First-principles data

ClK₂O₆Y [Fm-3m] was studied in DFT (r2SCAN) (remark: doubtful: two programs disagree under PBEsol), where its calculated bandgap equals 1.40 eV.
Cd₃ClI₂P [Pm] was studied in rSCAN, where its calculated bandgap equals 1.52 eV.
CaSiTeO6 [P-6c2] (+4.5% uniaxial strain along [0001]) was studied in DFT (PBEsol), where its lowest q = 0 optical phonon frequency ν_opt (minus sign if imaginary) equals 53.45 cm-1, its relative permittivity ε_r (electronic contribution, averaged over directions) equals 3.431, its mean long-wavelength refractive index equals 1.852 and its n_e − n_o equals -0.167.
Within r2SCAN+D3(BJ)-ATM, β-Ge₂Mo (under +3% shear between [001] and [100]) is found to have a DOS near E_F (about ±0.2 eV) of 0.157 states/eV per atom, an average Fermi velocity of 4.333 10⁵ m/s, an E_strained − E_unstrained of 7.007 meV per atom and a stress in shear of 4.999 GPa.
lucabindiite (As₄ClKO₆) was studied in vdW-DF3-opt2, where its calculated lowest direct bandgap equals 3.161 eV.
Within DFT (r2SCAN), ordered Na₀.₅Li₀.₅InTe₂ [I-4] (under +1.5% shear between [001] and [100]) is found to have an ε_s of 8.7.
Within hybrid DFT (HSE06), ordered Zr₁.₅Ti₀.₅N [Amm2] (remark: doubtful: it includes the strain energy of another functional's geometry) is found to have an E_form of -1.32 eV atom⁻¹.
Within DFT (PBEsol), NiPt₂Zn [P4/mmm] (keeping the NiCu₂Zn lattice) is found to have a total magnetic moment per atom of 0.00 Bohr magnetons per atom.
C₃Ca₂Sc [Immm] was studied in optB86b-vdW, where its E_form equals 0.11 eV atom⁻¹.
Pt₃S₅Te [Cm] was studied in vdW-DF-cx, where its E_form equals -0.43 eV atom⁻¹.
GePdTi [P-62m] was studied in DFT (PBEsol) (remark: without LO-TO splitting), where its ω_max(Γ) equals 266 cm-1.
Within PBE0-1/3, SrS2 [Immm] (on the lattice of BaS2) is found to have a calculated bandgap of 3.27 eV. Experimentally, SrS2 (C2/c) has a band gap of 2.47 eV (nanostructure, diffuse reflectance).
BaLaO₆Zr₂ [P4/mmm] was studied in DFT (r2SCAN), where its density equals 6.316 g/cm^3, its mean distance to the closest neighbouring atom equals 2.246 Å, its unit-cell parameter a equals 4.180 Å, its unit-cell edge length c equals 8.346 Å and its average distance from the Zr site to its 6 nearest neighbors equals 2.091 Å.
LT-GePtTi was studied in hybrid DFT (HSE06), where its calculated lowest direct bandgap equals 2.562 eV.
PdTi₂ [Fmmm] was studied in hybrid DFT (HSE06), where its calculated bandgap equals 0.00 eV.
Within DFT (PBEsol), Cs2Na2Mg4As3P [I4mm] is found to have a harmonic mean of the directional hole effective masses of 0.602 m0, a G_H of 12.00 GPa, a Young's modulus E in the Hill approximation of 30.44 GPa, a max. Γ phonon freq. (computed cell) of 347.8 cm-1, an excess enthalpy over a mechanical mixture of P4mm CsNaMg₂P₂ and P4mm CsNaMg₂As₂ of 5.330 meV per atom and a ν_VRH of 0.268.
Within hybrid DFT (HSE06), BaSn₃Zn₂ [P6/mmm] (remark: doubtful: it includes the strain energy of another functional's geometry) is found to have an E_form of -0.21 eV atom⁻¹.
Ba3Sr2SnS6 [C2] was studied in GAM, where its calculated lowest direct bandgap equals 2.552 eV.
BiSbAlS4Br [Cm] (-1.6% biaxial strain in the (001) plane) was studied in r2SCAN+D3(BJ), where its E_strained − E_unstrained equals 3.592 meV per atom and its average in-plane stress (tensile positive) equals -1.543 GPa.
MoRu₂V₃ [P4/mmm] was studied in DFT (PBEsol), where its E_form equals -0.24 eV atom⁻¹.
AsP₂SeY₄ [P2/m] ((001) plane strained biaxially by +0.75%) was studied in DFT (PBEsol), where its average volume per atom equals 22.9 Å³ per atom.
ordered Al₀.₂₅Ga₀.₇₅N [I-42m] was studied in v2-sregTM, where its calculated bandgap equals 2.51 eV. Experimentally, Al0.25Ga0.75N (alloy, P63mc) has a band gap of 3.95 eV (film, 106 nm, 300 K, spectroscopic ellipsometry).
ordered Mg₀.₂₅Hg₀.₂₅Zn₀.₅S [I-42m] was studied in EV93, where its relative permittivity ε_r (electronic contribution, averaged over directions) equals 5.348, its mean long-wavelength refractive index equals 2.312 and its n_e − n_o equals 0.021.
CdMnSe₂ [Pmm2] was studied in hybrid DFT (HSE06) (remark: not the ground state), where its density equals 4.893 g/cm^3, its mean distance to the closest neighbouring atom equals 2.603 Å, its unit-cell parameter a equals 4.282 Å, its unit cell dimension b equals 4.282 Å, its unit-cell edge length c equals 18.06 Å and its average distance from the Se site to its 4 nearest neighbors equals 2.618 Å.